Simulation summary

We ran HSE06 on Sn2ClF5 [I4mm, #107] (same cell size and shape as Pb2ClF5) and found that its lowest optical phonon at the zone centre (negative if imaginary) is 22.07 cm⁻¹.

When ZnGe3O4 [Pmm2, #25] is calculated with rVV10, the energy of formation is -1.19 eV/atom.

We ran revPBE0 on SrTe (strontium monotelluride) [P6_3/mmc, #194] (+2.4% [11-20] uniaxial strain) and found that its calculated smallest direct gap is 3.658 eV. Measurements on unstrained SrTe (Fm-3m) find a smallest direct gap of 3.6 eV (optical spectroscopy).

We ran vdW-DF3-opt2 on Ti2Pt2Ni2InAl [P-4m2] (at 9 GPa) and found that its density of states within about 0.2 eV of the Fermi level is 0.792 states/eV per atom.

When SrAl [Pm-3m, #221] is calculated with LDA, the calculated band gap is 0.00 eV.

When MgP2O6 (magnesium metaphosphate) [C2/m, #12] is calculated with HSE06 (remark: doubtful), the hole mass (harmonic mean over directions) is 1.837 m_e.

When Na2LiInBr2Cl4 [P1, #1] is calculated with GGA-PBEsol, the lowest optical phonon at the zone centre (negative if imaginary) is 50.79 cm⁻¹, the mean electronic relative permittivity is 2.902 and the long-wavelength refractive index (mean over directions) is 1.703.

We ran GGA-PBEsol on Fe4AlGe3 [Im-3m, #229] and found that its volume is 11.4 Å³/atom.

When wurtzite zinc telluride [P6_3mc, #186] is calculated with BEEF-vdW, the calculated band gap is 1.01 eV. Measurements on ZnTe (P63mc) find a band gap of 2.3 eV (nanostructure, micro-photoluminescence of single nanowires at room temperature).

When argyrodite Li6PO5Cl is calculated with GGA-PBEsol, the energy of formation is -2.23 eV/atom.

When Al3NPAs [P3m1, #156] is calculated with r²SCAN, the lattice constant a is 3.662 Å, the lattice constant c is 9.076 Å, the density is 3.165 g/cm³, the mean distance to the nearest neighbour is 2.147 Å, the shortest distance from P to its first shell of neighbours is 2.295 Å and the longest distance from P to its first shell of neighbours is 2.344 Å.

When In2S (diindium sulfide) [Cmcm, #63] (-4.5% biaxial (001) strain at constant perpendicular cell length) is calculated with r²SCAN, the mean distance to the nearest neighbour is 2.659 Å, the shortest distance from S to its first shell of neighbours is 2.628 Å and the longest distance from S to its first shell of neighbours is 2.980 Å.

We ran GGA-PBEsol on Ge8SiC [Imm2, #44] and found that its lowest optical phonon at the zone centre (negative if imaginary) is 58.56 cm⁻¹.

When LuTiSbO6 [P312, #149] (same cell size and shape as LuHfSbO6) is calculated with r²SCAN (remark: doubtful: two programs disagree under PBEsol), the static permittivity is 28.6.

We ran HSE06 on LiLaTe2 [R-3m] and found that its mean electron mass is 0.39 m_e.

When ZrRu2Sn [Fm-3m, #225] is calculated with MACE-MPA-0 (machine-learned potential), the lowest optical phonon at the zone centre (negative if imaginary) is 194.8 cm⁻¹.